We ran HSE on PaCF (space group R-3m) and found that its calculated direct band gap is 1.41 eV.
When half-Heusler TaCoSn (space group F-43m) is calculated with r²SCAN, the calculated direct band gap is 1.75 eV.
In the lab, Ba2In2O5 (Ima2) shows an optical gap of 2.94 eV (at an unstated temperature, by diffuse reflectance spectroscopy, on a polycrystal). When orthorhombic Ba2In2O5 is calculated with HSE, the calculated direct band gap is 2.19 eV.
When rhombohedral SrAl2As2O7 (space group #148) is calculated with HSE, the calculated direct band gap is 5.76 eV.
When monoclinic CH2ClF (space group #4) is calculated with HSE, the calculated direct band gap is 7.74 eV.
We ran HSE on rhombohedral NaN3 (space group #166) and found that its calculated direct band gap is 5.81 eV.
We ran HSE on hexagonal Ba2Sr(CO3)3 (space group #186) and found that its calculated direct band gap is 6.12 eV.
When orthorhombic NaLi2AsO4 (space group #31) is calculated with HSE, the calculated direct band gap is 6.30 eV and the calculated electronic band gap Eg with SOC included is 6.15 eV.